{"formula": "Zr2Ag", "sg": "I4/mmm", "case": "(001) surface, 11.9 Å film", "xc": "PBEsol", "work function [eV]": 3.84}
{"formula": "rock-salt NaBr(001)", "sg": "Fm3̄m", "case": "d_slab = 15.1 Å", "xc": "HSE06@PBE", "electron affinity [eV]": 2.00, "experimental value": "NaBr (Fm-3m): electron affinity 0.4 eV (experimental parameter quoted from the review by Poole et al.)"}
{"formula": "SnSi₂GeO₈", "sg": "P2", "xc": "PBEsol", "density [g/cm³]": 5.703, "mean distance to the nearest neighbour [Å]": 1.796, "lattice constant a [Å]": 4.333, "lattice constant b [Å]": 5.280, "lattice constant c [Å]": 4.780, "β of the conventional cell [°]": 91.57}
{"formula": "Co3NiSi8", "sg": "Cmmm", "xc": "r2SCAN", "density of states within about 0.4 eV of the Fermi level [states/eV per atom]": 0.252}
{"formula": "orthorhombic PdS₂", "sg": "Pbca", "case": "atomically thin sheet, 1L", "xc": "r²SCAN+rVV10", "cleavage energy [J/m2]": 0.43}
{"formula": "BN", "sg": "P-6m2", "case": "sheet, 3 layers", "xc": "r²SCAN+rVV10", "cleavage energy [J/m2]": 0.41}
{"formula": "AlN(101̄0)", "case": "d_slab = 8.1 Å", "xc": "RPBE", "electron affinity [eV]": 2.89, "experimental value": "AlN (wurtzite, P63mc): electron affinity 1.9 eV (298 K)"}
{"formula": "CdSbSe₃", "sg": "C2/m", "case": "atomically thin sheet, 2L", "xc": "PBE0@PBE", "remark": "doubtful: the cells may differ in a second way, such as a distortion that only some of them made, so their differences needn't come from the stated change", "theoretical smallest direct gap [eV]": 1.507}
{"formula": "WMo₂", "sg": "Fmmm", "xc": "PBEsol", "volume [Å³/atom]": 15.4}
{"formula": "CaMgSi(001)", "sg": "Pnma", "case": "d_slab = 16.5 Å", "xc": "r²SCAN+D3(BJ)", "remark": "doubtful: it includes the strain energy of another functional's geometry", "surface energy [J/m2]": 1.12}
{"formula": "PbGeCSi(112̄0)", "sg": "R3m", "case": "d_slab = 7.6 Å", "xc": "PBEsol", "theoretical band gap [eV]": 0.00}
{"formula": "HfMo₂Nb₂C₅", "sg": "Imm2", "xc": "LAK", "remark": "doubtful: it includes the strain energy of another functional's geometry", "energy of formation [eV/atom]": -0.40}
{"formula": "ordered TaAs₀.₅P₀.₅", "sg": "Imm2", "xc": "PET-OMAD-S (machine-learned potential)", "volume [Å³/atom]": 16.3}
{"formula": "NaAlAsI", "sg": "Fmmm", "xc": "PBE", "energy of formation [eV/atom]": -0.50}
{"formula": "Al₂Cu", "case": "(100) slab, thickness ~13 Å, Ru replacing the outermost Cu atoms", "xc": "LDA", "largest spin moment on one atom [μB]": 0.000}
{"formula": "SrZnPF", "sg": "P4/nmm", "case": "(100) surface, 8.1 Å film", "xc": "PBE0@PBE", "ionization energy [eV]": 4.77}
{"formula": "HfZrS₃Te", "sg": "Cm", "case": "atomically thin sheet, 1L", "xc": "rVV10", "density of states within about 0.2 eV of the Fermi level [states/eV per atom]": 0.134}
{"formula": "TiMo₇", "sg": "Cmmm", "case": "point defect Nb_Mo (site 1 of 4), 3.57% Nb-doped", "xc": "PBEsol", "density of states within about 0.4 eV of the Fermi level [states/eV per atom]": 0.579}
{"formula": "hexagonal Y₂O₃", "sg": "P3̄m1", "xc": "LDA", "volume [Å³/atom]": 12.8, "experimental value": "Y2O3 (Ia-3): volume 14.91 Å³/atom (diffraction)"}
{"formula": "NaBiS₂", "sg": "R3̄m", "xc": "PBEsol", "volume [Å³/atom]": 23.4}
{"formula": "η-carbide-type Zr₄Pd₂O", "case": "point defect N_O, 1/4 substitution", "xc": "PBE", "remark": "doubtful: it includes the strain energy of another functional's geometry", "substitution energy [eV]": 1.41}
{"formula": "ZrAgCu4", "sg": "F-43m", "case": "neutral Cu-on-Zr antisite, 24-atom cell", "xc": "AM05", "density of states within about 0.4 eV of the Fermi level [states/eV per atom]": 0.475}
{"formula": "MgMnTi₂O₆", "sg": "R3", "case": "point defect Sb_Ti (site 2 of 2), 1/8 substitution", "xc": "PBE", "net spin moment of the cell [μB]": 19, "largest spin moment on one atom [μB]": 4.319}
{"formula": "ordered FeGe₀.₅Si₀.₅(100)", "sg": "P2₁", "case": "d_slab = 9.1 Å", "xc": "PBE", "mean distance to the nearest neighbour [Å]": 2.356, "distance between the film's outermost nuclei [Å]": 8.049, "shortest distance between two atoms [Å]": 2.324}
{"formula": "BaAl₂TiO₆", "sg": "R3̄", "case": "point defect Ge_Al, 1/8 substitution", "xc": "PBE", "lattice constant a [Å]": 5.054, "lattice constant c [Å]": 19.02, "mean distance from the doped site to its 6 nearest neighbours [Å]": 1.954, "change in volume per atom [%]": 1.125}
{"formula": "KRbAl₂Ge₂O₈", "sg": "P3", "xc": "PBE0@PBE", "theoretical widest gap near the Fermi level [eV]": 6.320, "theoretical gap between filled and empty levels [eV]": 6.320}
{"formula": "chalcopyrite CuInSe2", "sg": "I-42d", "case": "(110) surface, 4.1 Å film", "xc": "r2SCAN", "theoretical band gap [eV]": 1.52, "experimental value": "bulk CuInSe2 (chalcopyrite, I-42d): band gap 1.0 eV (298 K)"}
{"formula": "ordered Hg₀.₅Zn₀.₅Se", "sg": "P6₃mc", "xc": "PBE", "remark": "without LO-TO splitting", "top optical phonon [cm-1]": 214}
{"formula": "LaHg2", "sg": "P6/mmm", "case": "(11-20) surface, 12.5 Å film", "xc": "LDA", "work function [eV]": 4.19}
{"formula": "wurtzite ZnS(101̄0)", "case": "d_slab = 9.8 Å", "xc": "PET-OMAD-S+D3(BJ) (machine-learned potential)", "surface energy [J/m2]": 0.74}
{"formula": "WGeSi", "case": "(110) slab, thickness ~9 Å, Pt replacing the outermost Ge atoms", "xc": "PBE", "theoretical band gap [eV]": 0.00}
{"formula": "HFeSe₂(100)", "sg": "Pnma", "case": "d_slab = 11.9 Å", "xc": "PBE", "remark": "doubtful", "density of states within about 0.2 eV of the Fermi level [states/eV per atom]": 0.746}